Computed values

1. cubic Li₃As (Fm-3m, no. 225): PBEsol+D3 volume 13.6 Å³/atom; vs experiment: Li3As (P63/mmc): volume = 16.27 Å³/atom (diffraction)
2. monoclinic Al₂InP₂Sb (Cm, no. 8), uniaxial [100] strain of +1.2%: PET-OMat-S (machine-learned potential) volume 25.5 Å³/atom
3. stannite CuZn2InS4 (I-42m): r2SCAN meta-GGA volume 20.4 Å³/atom
4. Al5P2As2Sb (I-4m2): DFT (PBEsol) volume 23.0 Å³/atom
5. orthorhombic Co₂Ti₃Ta (Fmm2, no. 42): PET-OMAD-S (machine-learned potential) volume 14.4 Å³/atom
6. rhombohedral CsClF₆ (R-3m, no. 166): SevenNet-0 (machine-learned potential) volume 19.9 Å³/atom
7. rhombohedral CdMg₄Se₅ (R3m, no. 160): DFT (PBEsol) volume 26.6 Å³/atom
8. Ge: DFT-LDA volume 22.3 Å³/atom; vs experiment: volume = 22.63 Å³/atom (298 K, diffraction)
9. TaMo4N5 (Amm2): DFT (PBEsol) volume 10.0 Å³/atom
10. rhombohedral Zn₃AgCa₂ (R-3m, no. 166): r2SCAN+SOC volume 20.1 Å³/atom
11. full-Heusler TaFe2Al (Fm-3m), +1.6% biaxial strain in the (110) plane: MS2 volume 12.9 Å³/atom
12. tetragonal CoTa₂ (I4/mcm, no. 140), (110)-plane biaxial strain: -1%: PET-OMAD-S (machine-learned potential) volume 14.9 Å³/atom; vs experiment: unstrained CoTa2 (I4/mcm): volume = 15.49 Å³/atom (diffraction)
13. NaAlI4 (I-4): DFT (PBEsol) volume 45.3 Å³/atom; vs experiment: NaAlI4 (Pnma): volume = 41.29 Å³/atom (diffraction)
14. Ca2SbI (R-3m): SCAN+rVV10 volume 34.4 Å³/atom
15. tetragonal Na₂LiBN₂ (I4/mmm, no. 139): rSCAN volume 13.3 Å³/atom
16. full-Heusler GaFe₂Ta: DFT (PBEsol) volume 12.5 Å³/atom